tetragonal SnGeO4 [P-421m] was studied in PBEsol, where its a equals 4.599 angstrom, its cell parameter along the c axis equals 6.117 angstrom, its calculated density equals 6.556 g/cm^3, its mean nearest-neighbour (NN) spacing equals 1.927 angstrom, its shortest O nearest-neighbour distance equals 1.903 angstrom and its longest O–X distance (X = first-shell neighbor) equals 2.063 angstrom.
Within LDA, trigonal Al3PAs2 [P3m1] is found to have a hole effective mass (harmonic mean over directions) of 0.307 m₀, a polycrystalline shear modulus in the Voigt-Reuss-Hill approximation of 42.79 GPa, an E_VRH of 108.9 GPa, a c11 of 145.3 GPa and a c12 of 51.49 GPa.
cubic aluminium nitride [F-43m] (uniaxial strain ε = +1.5% along [111]) was studied in GW (G0W0 from PBE), where its calculated electronic band gap equals 4.64 eV. In experiments on unstrained AlN (zinc blende, F-43m), the band gap is 5.34 eV (indirect).
L10 NiFe [P4/mmm] (+2% equibiaxial strain in (001)) was studied in PBEsol, where its average volume per atom equals 11.0 Å^3/atom. Experiment gives unstrained NiFe (P4/mmm) a volume of 11.49 Å³/atom (diffraction).